LaBiAl2O6 (Imm2), P_{O} center (site 2 of 3), 16.7% P-doped | hybrid DFT (HSE06) | calculated largest eigenvalue gap in the neighborhood of the Fermi level: 1.111 eV | calculated energy of the lowest unoccupied state relative to the highest occupied state: 0.000 eV
1T-HfSe2 (P-3m1), Te substituting for Hf, 25% Te | optB88-vdW | calculated largest eigenvalue gap in the neighborhood of the Fermi level: 0.854 eV | calculated energy of the lowest unoccupied state relative to the highest occupied state: 0.854 eV [lab value: undoped HfSe2 (P-3m1): band gap = 1.1 eV]
ZnBiInS4 (Imma), neutral V_{S} center (next to 1 Bi, 2 In and 1 Zn), 28-atom simulation cell | hybrid DFT (HSE06) | calculated largest eigenvalue gap in the neighborhood of the Fermi level: 1.707 eV | calculated energy of the lowest unoccupied state relative to the highest occupied state: 1.707 eV
Ga2Al4AsSb5 (Pmm2), neutral V_{Al} center (site 2 of 3), 24-atom simulation cell | mBJ | calculated largest eigenvalue gap in the neighborhood of the Fermi level: 0.416 eV | calculated energy of the lowest unoccupied state relative to the highest occupied state: 0.000 eV
wurtz-stannite MgCu2SiS4, Se_{Si} center, 1/4 substitution | r²SCAN+rVV10 | calculated largest eigenvalue gap in the neighborhood of the Fermi level: 1.135 eV | calculated energy of the lowest unoccupied state relative to the highest occupied state: 1.135 eV [lab value: undoped MgCu2SiS4 (orthorhombic, Pmn21): band gap = 3.2 eV]
In2AlPAs2 (P3m1) | B3LYP | calculated largest eigenvalue gap in the neighborhood of the Fermi level: 1.481 eV | calculated energy of the lowest unoccupied state relative to the highest occupied state: 1.481 eV
ordered Ba0.5Ca0.5RuO4 (P-1), N_{O} center (4-fold site), 1/24 substitution | DFT (r2SCAN) | calculated largest eigenvalue gap in the neighborhood of the Fermi level: 0.582 eV | calculated energy of the lowest unoccupied state relative to the highest occupied state: 0.582 eV
K2NiF4-type Ca2SiO4 (I4/mmm), Se_{O} center (next to 2 Si), 2.78% Se-doped | hybrid DFT (HSE06) | calculated largest eigenvalue gap in the neighborhood of the Fermi level: 5.182 eV | calculated energy of the lowest unoccupied state relative to the highest occupied state: 5.182 eV
Mg3Nb2O8 (C2/m), F substituting for O (next to 1 Nb), 1 in 16 | hybrid DFT (HSE06) | calculated largest eigenvalue gap in the neighborhood of the Fermi level: 3.260 eV | calculated energy of the lowest unoccupied state relative to the highest occupied state: 2.276 eV | net magnetic moment of the simulation cell (spin only): 1 μB
MgPbSn4Se6 (P2/m), neutral V_{Se} center (site 3 of 4), 24-atom simulation cell | r²SCANh (remark: doubtful) | calculated largest eigenvalue gap in the neighborhood of the Fermi level: 0.397 eV | calculated energy of the lowest unoccupied state relative to the highest occupied state: 0.397 eV
MgCu2F8 (I422), Zn substituting for Cu, 1 in 8 | r²SCANh | calculated largest eigenvalue gap in the neighborhood of the Fermi level: 1.665 eV | calculated energy of the lowest unoccupied state relative to the highest occupied state: 1.665 eV | net magnetic moment of the simulation cell (spin only): 1 μB | largest local magnetic moment (spin contribution): 0.303 μB
titanite-type CaGe2O5 (C2/c), B_{Ge} center (4-fold site), 1/8 substitution | r²SCANh (remark: doubtful: the cell isn't fully relaxed) | calculated largest eigenvalue gap in the neighborhood of the Fermi level: 3.257 eV | calculated energy of the lowest unoccupied state relative to the highest occupied state: 1.232 eV | net magnetic moment of the simulation cell (spin only): 1 μB | largest local magnetic moment (spin contribution): 0.519 μB
BaYCuS3 (Cmcm) | HSE12s | calculated largest eigenvalue gap in the neighborhood of the Fermi level: 2.241 eV | calculated energy of the lowest unoccupied state relative to the highest occupied state: 2.241 eV
ordered Mg0.25Cd0.25Zn0.5O (Cmmm) | hybrid DFT (HSE06) | calculated largest eigenvalue gap in the neighborhood of the Fermi level: 2.603 eV | calculated energy of the lowest unoccupied state relative to the highest occupied state: 2.603 eV
BN (F-43m), Co substituting for B, 6.25% Co | hybrid DFT (HSE06) (remark: doubtful) | calculated largest eigenvalue gap in the neighborhood of the Fermi level: 2.712 eV [lab value: undoped BN (cubic (zincblende), F-43m): band gap = 6.0 eV (indirect)]
InS (Pnnm), C_{S} center, 25% C-doped | r²SCAN+D3(BJ)-ATM | calculated largest eigenvalue gap in the neighborhood of the Fermi level: 0.856 eV | calculated energy of the lowest unoccupied state relative to the highest occupied state: 0.856 eV [lab value: undoped InS (Pnnm): band gap = 1.9 eV (single crystal, 300 K, optical measurements)]